Calculated properties

Compound & Space group & Case & Theory & Result & measured \\
\hline
tetragonal NbNO & I4$_1$md & (001) plane strained biaxially by +3%, remaining dimensions unchanged & PET-MAD-S 1.6 (machine-learned potential) & strain-induced change in total energy 35.15 meV atom⁻¹; average in-plane stress (tensile positive) 13.91 GPa & - \\
PtNiGeSi & P21/m & +3% uniaxial strain along [100] & GGA-PBE & maximum first-shell bond length around germanium 2.626 angstrom; average strain perpendicular to the loading direction -1.077 % & - \\
hexagonal TaPI & P$\bar{6}$m2 & P$\bar{6}$m2 ordered phase, 5% dissimilar pairs & PBE+D3(BJ) & formation energy -0.26 eV atom⁻¹ & - \\
monoclinic zirconium(IV) molybdate & C2/c & - & vdW-DF-cx & V/N 13.0 Å^3/atom & volume 13.00 Å³/atom (diffraction) \\
cubic scandium(III) nitride & - & - & PET-OMat-S+D3(BJ) (machine-learned potential) & compression modulus 203 GPa & bulk modulus 221 GPa (powder, synchrotron XRD in a diamond anvil cell to 53.9 GPa) \\
rhombohedral Ti$_2$ZnMgO$_6$ & R3 & - & PET-MAD-S 1.6 (machine-learned potential) & V/N 10.3 Å^3/atom & - \\
LiSn2As2 & R-3m & - & PET-MAD-S 1.6 (machine-learned potential) & V/N 23.5 Å^3/atom & - \\
orthorhombic Ni$_9$PtFeMn & Amm2 & +1.2% equibiaxial strain in (001) & GGA-PBEsol & maximum first-shell bond length around platinum 2.557 angstrom; out-of-plane strain normal to (001) -0.839 % & - \\